{"compound": "NaGaBr4", "space_group": "Pnma", "method": "HISS", "band gap calculated with HISS [eV]": 5.35, "theoretical difference between the lowest direct and fundamental band gaps (E_dir − Eg) in HISS [eV]": 0.00}
{"compound": "SrAg5", "space_group": "P6/mmm", "method": "DFT-r2SCAN", "ΔEf [eV atom⁻¹]": -0.2}
{"compound": "Ti5CuSb3(11-20)", "space_group": "P63/mcm", "method": "r2SCAN+rVV10", "vacuum work function [eV]": 4.3}
{"compound": "RbHoTe2", "space_group": "R-3m", "method": "r2SCAN+rVV10", "remark": "4f moments left out", "net magnetic moment μ [μ_B/atom]": 0.0}
{"compound": "GdHg2", "space_group": "P6/mmm", "method": "DFT-r2SCAN", "remark": "the magnetic order is undecided", "net magnetic moment μ [μ_B/atom]": 0.0}
{"compound": "CoIr(100)", "space_group": "Pmma", "method": "DFT-r2SCAN", "vacuum work function [eV]": 5.1}
{"compound": "tetragonal CdP2(001)", "method": "DFT-r2SCAN", "remark": "on (001), C next to Cd, H to Cd and P", "activation barrier Ea for CH4(ads) dissociation calculated with the r2SCAN functional [eV]": 2.05, "dissociative adsorption barrier of gas-phase CH4 (r2SCAN) [eV]": 1.927, "ETS(CH4 dissociation, r²SCAN) [eV]": 1.93}
{"compound": "MgRu2Sb", "space_group": "Fm-3m", "method": "r2SCAN+rVV10", "ρ [g/cm³]": 9.55, "signed distance to the hull of all other phases (positive above) [meV per atom]": 25, "E_coh [eV atom⁻¹]": 4.74, "total density of states (TDOS) at EF [per eV per atom]": 0.35}
{"compound": "Tm4PtGe3", "space_group": "Pmm2", "method": "DFT-r2SCAN", "shear modulus [GPa]": 47, "Young's modulus (Y) [GPa]": 121}
{"compound": "Ba3Ir2O7", "space_group": "I4/mmm", "method": "DFT-r2SCAN", "shear modulus [GPa]": 61, "Young's modulus (Y) [GPa]": 161}
{"compound": "Li6TeO6", "space_group": "R-3", "method": "DFT-HSE06", "theoretical direct gap Eg^dir [eV]": 5.78, "bandgap calculated with spin–orbit coupling (SOC) [eV]": 5.51, "ρ [g/cm³]": 3.46, "signed distance to the hull of all other phases (positive above) [meV per atom]": 62}
{"compound": "B-type Y2O3", "method": "r2SCAN+rVV10", "volume [A^3/atom]": 14, "expt.": "Y2O3 (Ia-3): volume 14.81 Å³/atom (diffraction)"}
{"compound": "ordered Hf0.5Ti0.5N(110)", "space_group": "P4/mmm", "method": "DFT-r2SCAN", "vacuum work function [eV]": 2.3}
{"compound": "L1₂-ordered Pt3Ag", "method": "DFT-r2SCAN", "bulk modulus [GPa]": 223}
{"compound": "Zr3GaC", "space_group": "Cmcm", "method": "r2SCAN, with the LDA for the positron", "perfect-crystal positron annihilation lifetime [ps]": 153}
{"compound": "Cu2HgSnTeSe3", "space_group": "Cm", "method": "DFT-HSE06", "theoretical direct gap Eg^dir [eV]": 0.28, "bandgap calculated with spin–orbit coupling (SOC) [eV]": 0.18}
{"compound": "Mg2HgZnS4", "space_group": "I-42m", "method": "DFT-HSE06", "theoretical direct gap Eg^dir [eV]": 2.80, "bandgap calculated with spin–orbit coupling (SOC) [eV]": 2.78, "ρ [g/cm³]": 4.06, "signed distance to the hull of all other phases (positive above) [meV per atom]": 15}
{"compound": "Ga2Ti7O6", "space_group": "C2/m", "method": "DFT-r2SCAN", "bulk modulus [GPa]": 179}
{"compound": "CsSbTeO6", "space_group": "Imma", "method": "DFT-r2SCAN", "ΔEf [eV atom⁻¹]": -1.5}
{"compound": "ErIrSn", "space_group": "P-62m", "method": "DFT-r2SCAN", "ρ [g/cm³]": 12.85, "signed distance to the hull of all other phases (positive above) [meV per atom]": -91, "total density of states (TDOS) at EF [per eV per atom]": 0.60}
{"compound": "NiNb4Se8(0001)", "space_group": "P63/mmc", "method": "DFT-r2SCAN", "r2SCAN-calculated adsorption energy E_ads for OH [eV]": -0.304}
{"compound": "Hf3GeN2", "space_group": "P63/mmc", "method": "DFT-r2SCAN", "ρ [g/cm³]": 12.68, "signed distance to the hull of all other phases (positive above) [meV per atom]": 96, "E_coh [eV atom⁻¹]": 6.89, "total density of states (TDOS) at EF [per eV per atom]": 0.28}
{"compound": "Na2AgAlP2", "space_group": "Cmce", "method": "DD-r2SCANH with spin-orbit coupling", "minimum direct energy gap less the fundamental gap with the dielectric-dependent hybrid DD-r²SCANH [eV]": 0.00}
{"compound": "Y2Si4CN6", "space_group": "P21/c", "method": "DFT-r2SCAN", "volume [A^3/atom]": 12}
{"compound": "CaPtSi2(110)", "space_group": "Cmcm", "method": "BEEF-vdW, on RPBE's structures", "BEEF-vdW-computed energy of adsorption for CO [eV]": -0.70}
{"compound": "Ti2WRe(100)", "space_group": "Fm-3m", "method": "learned potential, on a structure that it relaxed and DFT didn't", "ML-potential ΔE_ads(CO) on the ML-relaxed, not DFT-relaxed, structure [eV]": -2.90}
{"compound": "Zr2CoP(012)", "space_group": "P21/m", "method": "r2SCAN+rVV10", "specific surface energy [J/m2]": 1.9}
{"compound": "Ag2CdSnSe2S2", "space_group": "Pc", "system": "carriers: holes", "method": "HSE06 with spin-orbit coupling where it matters, at 300 K", "density of states effective mass of holes calculated with the HSE06 hybrid functional [m0]": 0.94}
{"compound": "Al4GeTe4", "space_group": "I-4", "method": "DFT-HSE06", "theoretical band gap [eV]": 2.2}
{"compound": "ordered MoSe0.5S1.5", "space_group": "P21/m", "method": "G0W0 with the Wannier-Mott model (from r2SCAN)", "remark": "estimated for the indirect exciton, with the direct one at 1.75 eV, and with the binding by the Wannier-Mott model", "theoretical optical bandgap at the G0W0/BSE level [eV]": 1.25, "expt.": "MoSe0.5S1.5 (alloy, P63/mmc): optical gap 1.79 eV (1 layer, photoluminescence)"}
{"compound": "CoNi6Al", "space_group": "P4/mmm", "system": "(112) surface", "method": "DFT-r2SCAN", "vacuum work function [eV]": 4.9}
{"compound": "ZrMn2", "space_group": "R-3m", "method": "DFT-r2SCAN", "volume [A^3/atom]": 17}